Computed values

1. hexagonal ReB₂: revPBE elastic stiffness c33 999 GPa, elastic stiffness c44 257 GPa, elastic stiffness c66 236 GPa [measured: C33 1023 GPa (hexagonal ReB2 type, 295 K, resonant ultrasound spectroscopy), C44 269 GPa (hexagonal ReB2 type, 295 K, resonant ultrasound spectroscopy), C66 241 GPa (hexagonal ReB2 type, 295 K, resonant ultrasound spectroscopy)]
2. aluminate sodalite WAl₆Ca₄O₁₆ in #217: PBE+U elastic stiffness c33 106 GPa, elastic stiffness c44 51.8 GPa, elastic stiffness c66 51.8 GPa
3. sperrylite (PtAs₂): vdW-DF2 elastic stiffness c33 205 GPa, elastic stiffness c44 48.7 GPa, elastic stiffness c66 48.7 GPa
4. fcc Ca in Fm-3m: revTPSS elastic stiffness c33 22.6 GPa, elastic stiffness c44 15.4 GPa, elastic stiffness c66 15.4 GPa [measured: C44 14 GPa (single crystal)]
5. Mn₃O₄ in #141: r2SCAN+rVV10 elastic stiffness c33 177 GPa, elastic stiffness c44 49.5 GPa, elastic stiffness c66 24.0 GPa
6. NaI in Fm-3m: rVV10 elastic stiffness c33 38.2 GPa, elastic stiffness c44 7.4 GPa, elastic stiffness c66 7.4 GPa [measured: C44 7.36 GPa (rocksalt)]
7. GdFe₃B₄O₁₂ in #155: r2SCAN+U elastic stiffness c33 214 GPa, elastic stiffness c44 50.3 GPa, elastic stiffness c66 74.5 GPa
8. halite (NaCl): MS2 elastic stiffness c33 60.9 GPa, elastic stiffness c44 14.6 GPa, elastic stiffness c66 14.6 GPa [measured: C44 12.8 GPa (B1 rocksalt, 300 K, earlier experiment), C66 12.8 GPa (single crystal)]
9. pyrite-type MnS₂: AM05 elastic stiffness c33 383 GPa, elastic stiffness c44 77.4 GPa, elastic stiffness c66 77.4 GPa
10. hcp Ru in P63/mmc: LAK elastic stiffness c33 605 GPa, elastic stiffness c44 172 GPa, elastic stiffness c66 181 GPa [measured: C33 624.2 GPa (hcp), C44 180.6 GPa (hexagonal, single crystal, 298 K), C66 187.4 GPa (hexagonal, single crystal, 298 K)]
11. GaTi₂N in #194: AM05 elastic stiffness c33 302 GPa, elastic stiffness c44 130 GPa, elastic stiffness c66 120 GPa
12. CoSb₃ skutterudite: optB88-vdW elastic stiffness c33 179 GPa, elastic stiffness c44 48.6 GPa, elastic stiffness c66 48.6 GPa